CaNiSn (P4/nmm), cell parameters taken from CaNiGe by hybrid DFT (HSE06) → computed bandgap 0.00 eV
ordered Zn0.5Hg0.5S0.25Se0.25Te0.5 (Fmm2) by AM05 → computed bandgap 0.00 eV
MgSiN2 (Cm) by r2SCAN0 → computed bandgap 4.86 eV; vs measured: MgSiN2 (Pna21): band gap 5.6 eV (X-ray emission and absorption)
Li2CdSiSe4 (I-4) by hybrid DFT (HSE06) → computed bandgap 3.44 eV
WMoNiAl (F-43m), on the lattice of TaMoNiAl by hybrid DFT (HSE06) → computed bandgap 0.00 eV
ordered HgSe0.25Te0.75 (R3m) by DFT (LDA) → computed bandgap 0.00 eV
CdHg3ZnS5 (R3m) by hybrid DFT (HSE06) → computed bandgap 0.92 eV
Ni2AgAl3 (P4/mmm) by hybrid DFT (HSE06) → computed bandgap 0.00 eV
HZnOF (Pnma) by hybrid DFT (HSE06) → computed bandgap 4.76 eV; vs measured: HZnOF (Pna21): optical gap 3.25 eV (298 K, indirect transition assumed, UV-Vis Tauc plot)
Ba2OTe (P4/nmm) by LDA+SOC → computed bandgap 1.43 eV; vs measured: optical gap 3.0 eV (approximate value)
Y6Co4NiPd (I4/mmm) by r2SCAN+rVV10 → computed bandgap 0.00 eV
KBaI3 (Cmcm) by B3LYP → computed bandgap 4.96 eV
NaAlP2Se6 (C2) by DD-r2SCANH → computed bandgap 3.35 eV
La2RhPd (P4/mmm) by hybrid DFT (HSE06) → computed bandgap 0.00 eV
K3H3Br2ClI3 (P1) by DFT (LDA) → computed bandgap 3.86 eV
Al2Cu2S2TeSe (Cm) by hybrid DFT (HSE06) → computed bandgap 0.97 eV
BN (P-6m2) by hybrid DFT (HSE06) → computed bandgap 5.64 eV; vs measured: optical gap 6.04 eV (deep-UV cryogenic micro-photoluminescence of the exciton)
Sc5CuS8 (F-43m) by hybrid DFT (HSE06) → computed bandgap 2.12 eV
Ga4AlNSb4 (R3m) by DFT (r2SCAN) → computed bandgap 0.00 eV
Ta3V3Se4 (Amm2) by rVV10 → computed bandgap 0.00 eV
Ba4MgTe5 (R-3m) by sX-LDA → computed bandgap 1.79 eV
Sr3AlIn2 (P4/mmm) by hybrid DFT (HSE06) → computed bandgap 0.00 eV
La6Al2O (Fm-3m), uniaxially strained by -0.75% along [110] by HISS → computed bandgap 0.00 eV
PbRuTeO6 (P312), under an applied pressure of 5 GPa by DFT (r2SCAN) → computed bandgap 0.28 eV